Calculated properties

[PBEsol] Sr2ZrTiO6 [P4mm, No. 99] (remark: doubtful): cell length c = 8.140 angstrom, smallest separation between any titanium atom and another atom = 1.818 angstrom
[HSEsol] CdMn2Te3 [P-3m1, No. 164]: magnetic moment = 0.00 μB per atom
[r2SCAN+rVV10] Mo2ReS3Se3, ultrathin sheet, -1.5% in-plane biaxial strain (remark: doubtful: the average over energy may be far from the value at the Fermi level itself, and can even change the other way): D(E) averaged from about 0.2 eV below to about 0.2 eV above E_F = 0.665 states/eV per atom
[PBEsol] AuTa [P4/mmm, No. 123], lattice fixed to that of AuCu: D(E) averaged from about 0.2 eV below to about 0.2 eV above E_F = 0.677 states/eV per atom, Fermi velocity averaged over the Fermi surface = 6.192 10⁵ m/s, G_Hill = 127.1 GPa, E_VRH = 349.6 GPa, elastic stiffness coefficient c11 = 520.4 GPa, elastic stiffness coefficient c12 = 387.2 GPa
[PBE] zinc blende GaAs [F-43m, No. 216]: calculated minimum direct energy gap = 0.156 eV; vs experimental value: band gap 1.4 eV (cubic, 298 K)
[r2SCAN] CaBaHfZrO6 [Pm, No. 6], +1% axial strain in the [100] direction: maximum first-shell bond length around oxygen = 2.248 angstrom, average transverse strain = -0.218 %
[r2SCAN] ZrRuSi [P-62m, No. 189], biaxially strained by +1% in the (11-20) plane: cell parameter a = 6.718 angstrom, cell length c = 3.734 angstrom, crystallographic density D_x = 7.589 g cm⁻³, average nearest-neighbor distance ⟨d_NN⟩ = 2.585 angstrom, smallest first-neighbour distance of zirconium = 2.741 angstrom, maximum first-shell bond length around zirconium = 3.075 angstrom; vs experimental value: unstrained ZrRuSi (P-62m): a = 6.684, c = 3.672 Å (diffraction)
[r2SCAN] cubic SrF2 [Fm-3m]: ΔE_f = -4.23 eV atom⁻¹; vs experimental value: formation enthalpy -1216.3 kJ/mol (298 K)